Benchmark for TiCd (P4/nmm)

Lattice constant a: calculated: GGA-PBE 2.906 Å; r²SCAN 2.892 Å; GGA-PBEsol 2.864 Å | expt.: 2.904 Å (B11)
Lattice constant c: calculated: GGA-PBE 9.084 Å; r²SCAN 8.972 Å; GGA-PBEsol 8.875 Å | expt.: 8.954 Å (X-ray powder photographs)
Volume: calculated: LAK 20.07 Å³/atom; GGA-PBEsol 18.18 Å³/atom; GGA-PBE 19.17 Å³/atom; vdW-DF-C09 18.15 Å³/atom; MACE-MPA-0 (machine-learned potential) 19.25 Å³/atom; PET-OMat-S (machine-learned potential) 19.35 Å³/atom; PET-OMAD-S (machine-learned potential) 18.17 Å³/atom; PET-MAD-S 1.6 (machine-learned potential) 18.85 Å³/atom; r²SCAN 18.81 Å³/atom; rev-vdW-DF2 18.64 Å³/atom; WC 18.05 Å³/atom | expt.: 18.88 Å³/atom (diffraction)